Calculated properties

tetragonal Na3PS4 (P-421c) / r2SCAN / calculated E_gap: 2.68 eV [lab value: band gap 4.05 eV (powder, UV-vis diffuse reflectance)]